We ran DFT (PBEsol) on anti-CdCl2-type Cs2O (external pressure of 3 GPa) and found that its compression modulus is 31 GPa.
We ran DFT (PBEsol) on HfTiCO (P4/mmm, #123) and found that its compression modulus is 255 GPa.
When Sc3YSb4 (Pm-3m, #221) is calculated with DFT (PBEsol), the compression modulus is 69 GPa.
When ordered LiBr0.75Cl0.25 (Pm-3m, #221) is calculated with DFT (PBEsol), the compression modulus is 30 GPa.
When GaBPSb (P3m1) is calculated with PET-OMAD-S (machine-learned potential), the compression modulus is 87 GPa.
When L12 SnPt3 (Pm-3m, #221) (external pressure of 3 GPa) is calculated with DFT (PBEsol), the compression modulus is 247 GPa.
We ran PET-MAD-S 1.6 (machine-learned potential) on Al2CuTi (P4/mmm, #123) and found that its compression modulus is 118 GPa.
Experiment gives AgBr (Fm-3m) a bulk modulus of 43.81 GPa (195 K). We ran DFT (PBEsol) on rock-salt AgBr (Fm-3m, #225) and found that its compression modulus is 52 GPa.
Experimentally, Re (hcp, P63/mmc) at ambient pressure has a bulk modulus of 372 GPa. When hexagonal close-packed Re (external pressure of 4 GPa) is calculated with DFT (PBEsol), the compression modulus is 419 GPa.
We ran EAM (force field) on NiCu2Al (F-43m) and found that its compression modulus is 110 GPa.
When Li (Im-3m) at ambient pressure is measured, the bulk modulus is 11.55 GPa (isothermal). When Li (Im-3m) (at 2 GPa) is calculated with DFT (PBEsol), the compression modulus is 20 GPa.
We ran DFT (PBEsol) on CuNb (P6_3/mmc, #194) and found that its compression modulus is 167 GPa.
We ran DFT (PBEsol) on SnAuNa2 (F-43m, #216) and found that its compression modulus is 43 GPa.
We ran r2SCAN meta-GGA on W2TaN3 (P-62m, #189) and found that its compression modulus is 386 GPa.
Measurements on AgCl (Fm-3m) find a bulk modulus of 44 GPa (adiabatic). When rock-salt AgCl (Fm-3m) is calculated with DFT (PBEsol), the compression modulus is 57 GPa.
We ran DFT-LDA on half-Heusler NiTiGe (F-43m, #216) and found that its compression modulus is 173 GPa.